Calculated properties

Task: estimate the r²SCAN result for Rb2ReO4 (C2/m).
Answer: ΔE$_{f}$ -1.93 eV per atom

Task: estimate the GGA-PBE result for CdHg$_{2}$F$_{4}$ (R-3m, no. 166).
Answer: ΔE$_{f}$ -1.58 eV per atom

Task: estimate the r²SCAN result for L12 Al$_{3}$Y.
Answer: ΔE$_{f}$ -0.44 eV per atom
In the lab, Al3Y (P63/mmc) shows a formation enthalpy of -185.6 kJ/mol (Calvet calorimetry).

Q: What does r²SCAN give for Ni$_{3}$Th$_{7}$As$_{14}$ (Imm2, no. 44)?
A: The ΔE$_{f}$ is -1.10 eV per atom.